Formula  Space group  Case  experiment  Method  Remark  Result
4H-ZnS  P63mc  -  band gap = 3.85 eV (4H)  DFT (PBE)  -  theoretical smallest direct gap 2.044 eV
CaAsO3  Fm-3m  -  -  SCAN  -  theoretical band gap Eg 0.43 eV
ordered RuBr₁.₅I₁.₅  Amm2  -0.8% biaxial strain in the (100) plane  -  PBE+D3(BJ)  -  electronic density of states near the Fermi level (within about 0.2 eV) 0.763 states/eV per atom; total energy per atom referenced to zero strain 0.624 meV/atom; direction-averaged in-plane stress σip (positive for tension) -0.296 GPa
LiCa3MgB3N6  R-3m  +1.2% biaxial strain in the (0001) plane  -  SevenNet-l3i5+D3(BJ) (machine-learned potential)  -  total energy per atom referenced to zero strain 1.977 meV/atom; direction-averaged in-plane stress σip (positive for tension) 2.206 GPa
wurtzite InN  P63mc  +1% biaxial strain in the (0001) plane  -  MACE-MPA-0 (machine-learned potential)  -  total energy per atom referenced to zero strain 2.215 meV/atom; direction-averaged in-plane stress σip (positive for tension) 2.165 GPa
rock-salt magnesium monosulfide  -  -  -  GW (G₀W₀@PBE)  -  theoretical band gap Eg 4.12 eV
LiAuSb  F4̄3m  -  -  PET-MAD-S 1.6 (machine-learned potential)  -  volume 21.6 Å³ per atom
ZrTi2NbN4  Cmmm  -  -  DFT (PBE)  -  volume 10.7 Å³ per atom
ordered PbZr₀.₅Hf₀.₅O₃  Pmm2  -2% biaxial strain in the (001) plane  -  DFT (r2SCAN)  -  theoretical band gap Eg 2.65 eV
CSi₉  Cm  -  -  rSCAN  doubtful: the gap is so narrow that the bands may be crossed or inverted  theoretical band gap Eg 0.03 eV
ordered MgS₀.₈Se₀.₂  I4/mmm  -  -  DFT (LDA)  -  frequency of the lowest Γ-point optical mode (negative values denote imaginary frequencies) 77.99 1/cm
CsTlClF₂  Imm2  -  -  r²SCAN+D3(BJ)  -  volume 25.5 Å³ per atom
ordered PbS₀.₄Se₀.₆  R3̄m  +0.5% uniaxial strain along [11-20]  -  DFT (PBE)  -  theoretical smallest direct gap 0.447 eV
ordered Mg₀.₃₇₅Zn₀.₆₂₅O  P3m1  P3m1 order with 38% unlike pairs  -  DFT (PBEsol)  -  ρ_calc 4.633 g/cm³; average nearest-neighbor distance 1.971 Å; a-axis length 3.255 Å; lattice parameter c 20.61 Å
Zr₂Ta  P3m1  -  -  EAM (force field)  -  volume 21.2 Å³ per atom
orthorhombic silicon(IV) sulfide  -  -  a = 5.564 Å (structure determination, on the paper's own axes), density = 2020 kg/m³ (298 K)  PBE+D3(BJ)  -  a-axis length 5.407 Å; b-axis lattice constant 9.564 Å; lattice parameter c 5.527 Å; ρ_calc 2.143 g/cm³; average nearest-neighbor distance 2.142 Å; smallest first-neighbour distance of silicon 2.142 Å
Sn₃S₂Se  I4/mmm  -  -  PET-OMat-S (machine-learned potential)  -  E_f -0.42 eV atom⁻¹
L10 NiFe  P4/mmm  -  -  DFT (PBEsol)  -  frequency of the lowest Γ-point optical mode (negative values denote imaginary frequencies) 213.4 1/cm
elemental gallium-I  -  -  highest zone-centre phonon = 246 cm⁻¹ (Raman scattering)  DFT (PBE)  without LO-TO splitting  highest optical phonon frequency at Γ 222 1/cm
ordered In₀.₅Ga₀.₅P₀.₅Sb₀.₅  Pmm2  -1.2% biaxial strain in the (100) plane  -  DFT (r2SCAN)  -  volume 26.7 Å³ per atom
Sc₃InO₆  R3  -  -  mBJ  -  theoretical smallest direct gap 5.662 eV
gamma-TiAl  P4/mmm  -  TiAl (γ, P4/mmm): bulk modulus = 111 GPa  PET-OMAD-S (machine-learned potential)  -  compression modulus 107 GPa
alpha-quartz silicon(IV) oxide  P3₂21  -4.5% biaxial strain in the (0001) plane, other dimensions held  unstrained SiO2 (quartz, P3121): static permittivity = 4.5 (approximate)  DFT (PBEsol)  -  total (electronic + ionic) dielectric constant 4.9
ordered Hf₀.₂Ti₀.₈Se₂  P3̄m1  -3.6% biaxial strain in the (0001) plane, other dimensions held  -  PBE+D3(BJ)  -  average nearest-neighbor distance 2.540 Å; smallest first-neighbour distance of selenium 2.522 Å; distance from Se to its farthest first-shell neighbor 2.613 Å